DFT results

RPBE predicts that MgCu2-type Al2Ca has a shear modulus (isotropic average) of 38.3 GPa, an E (polycrystalline average) of 92.5 GPa, an orientation-averaged Poisson's ratio of 0.208, an elastic tensor component C11 of 105 GPa, an elastic tensor component C12 of 26.8 GPa and an elastic tensor component C13 of 26.8 GPa. Experiment gives it a Young's modulus of 85.5 GPa (nanoindentation) and a C11 of 97 GPa.